Calculated properties

[r2SCAN] PdEuGe (space group P2₁/c): shear modulus = 23 GPa, Young's modulus = 62 GPa
[r2SCAN] MnCaGe (space group P6̄2m): volume = 21 Å³/atom; vs expt.: MnCaGe (P4/nmm): volume 21.68 Å³/atom (diffraction)